Computed values

When ordered W0.5Mo0.5S0.5TeSe0.5 (No. 31) is calculated with PBE+D3(BJ), the volume is 21 Å³ per atom.
We ran r2SCAN+D3(BJ)-ATM on Zr_Y in MgYAg (No. 157) (1 in 9) and found that its density of states within about 0.4 eV of the Fermi level is 0.802 states/eV per atom.
We ran LDA (VWN) on a sheet of PbSnS2 (P21/m) (1 layer) and found that its theoretical band gap is 1.4 eV. Experimentally, bulk PbSnS2 (Pnma) has an optical gap of 1.05 eV.
We ran PBEsol on V_Na^{0} (site 1 of 2) in Na3Ag2Cl5 (No. 71) (30-atom cell) and found that its mean outward shift of the defect site's first shell of neighbours is 0.110 Å and its largest shift of a host atom is 0.218 Å.
We ran PBE on Al5GaAs4Sb2 (No. 8) and found that its volume is 26 Å³ per atom.
We ran WC on C_i^{0} in body-centered cubic elemental lithium (54-atom cell) and found that its density of states within about 0.4 eV of the Fermi level is 0.462 states/eV per atom.
We ran HSE06 on a neutral Ge-on-Si antisite in Ge3Si (P3m1) (36-atom cell) and found that its theoretical widest gap near the Fermi level is 0.813 eV and its theoretical gap between filled and empty levels is 0.813 eV.
We ran PBE on VWN2(11-20) surface (No. 187) (7.1 Å film) and found that its mean distance to the nearest neighbour is 2.044 Å, its distance between the film's outermost nuclei is 5.476 Å and its shortest distance between two atoms is 1.958 Å.
When B31 nickel monosilicide(100) surface (7.7 Å film) is calculated with r2SCAN+rVV10, the density of states within about 0.2 eV of the Fermi level is 0.514 states/eV per atom.
When In3Al3SbP2As3 (No. 157) is calculated with r2SCAN, the electron effective mass is 0.10 electron masses.
When HfZrTi2N4 (I-4m2) is calculated with PBE, the lattice constant a is 4.436 Å and the lattice constant c is 8.832 Å.
When La3Sc(0001) surface (No. 194) (14.2 Å film) is calculated with LDA, the mean distance to the nearest neighbour is 3.365 Å, the distance between the film's outermost nuclei is 11.28 Å and the shortest distance between two atoms is 3.347 Å.
When a 2D form of beta-gallium monoselenide (1 layer) is calculated with r2SCAN+D3(BJ), the theoretical band gap is 2.5 eV. Experimentally, GaSe (P63/mmc) has a band gap of 3.5 eV (film, doped, 1 layer, 77 K, scanning tunnelling spectroscopy).
We ran PBEsol on ordered BeCd0.5Zn0.5Te2 (No. 8) and found that its volume is 26 Å³ per atom.
When a sheet of 2H-TaS2 (P63/mmc) (2 layers) is calculated with LDA (VWN), the density of states within about 0.2 eV of the Fermi level is 0.756 states/eV per atom.
When the (11-20) surface of InAl2BP4 (P3m1) (7.5 Å film) is calculated with PBE0@PBE, the ionization energy is 6.0 eV.
We ran LAK on lanthanum yttriate (LaYO3) (No. 156) and found that its theoretical smallest direct gap is 5.022 eV.
We ran PET-OMat-S (machine-learned potential) on Sb_Sn in ordered Sn0.125Ge0.875 (No. 25) (1 in 4) and found that its substitution energy is 0.2 eV.
We ran HSE06@PBE on hexagonal diyttrium dioxide sulfide(11-20) surface (No. 164) (5.7 Å film) and found that its ionization energy is 5.0 eV.
We ran r2SCAN on In_Pb in PbSn2SSe2 (No. 156) (1 in 4) and found that its lattice constant a is 4.205 Å, its lattice constant c is 10.55 Å, its mean distance from the doped site to its 6 nearest neighbours is 3.024 Å and its change in volume per atom is -1.624 %.
We ran PBEsol on Ba2ZrTiO6 (Fm-3m) and found that its electron effective mass is 0.59 electron masses.
When TaW2MoN4 (No. 164) is calculated with r2SCAN+rVV10, the density of states within about 0.4 eV of the Fermi level is 0.408 states/eV per atom.
We ran PBEsol on a neutral As vacancy in zinc-blende AlAs (F-43m) (32-atom cell) (remark: doubtful) and found that its net spin moment of the cell is 0.335 μB and its largest spin moment on one atom is 0.016 μB.
We ran PBEsol on CoCu(11-20) surface (No. 187) (7.4 Å film) and found that its work function is 4.5 eV.
We ran PBEsol on ordered BePbAs0.5P1.5 (No. 160) and found that its volume is 21 Å³ per atom.
When Ru3Os (No. 44) is calculated with PBE, the mean distance from Ru to its 12 nearest neighbours is 2.699 Å.
We ran PBE on a (11-20)-cut slab of yttrium monoaluminate (YAlO3) (about 8 Å thick (on the ordered crystal's own axes), with Se for the outermost O) and found that its ionization energy is 6.9 eV.
When pyrite-type palladium diselenide(001) surface (9.4 Å film) is calculated with PBE, the work function is 4.9 eV. Experiment gives PdSe2 (puckered pentagonal layered, Pbca) a work function of 4.88 eV (film, 20 layers, Kelvin probe force microscopy).
We ran HSE06@PBE on a (0001)-cut slab of trisilicon tetranitride (Si3N4) (about 7 Å thick) and found that its ionization energy is 6.6 eV.
We ran PBEsol on marcasite-type iron diselenide(100) surface (No. 58) (11.8 Å film) and found that its surface energy is 1.8 J/m².
When Ti3Co3Si2Ge (No. 174) is calculated with PBE, the formation energy is -0.7 eV per atom.
We ran MACE-MPA-0 (machine-learned potential) on the (11-20) facet of platinum ditelluride (PtTe2) (No. 164) (10.1 Å film) and found that its surface energy is 0.7 J/m².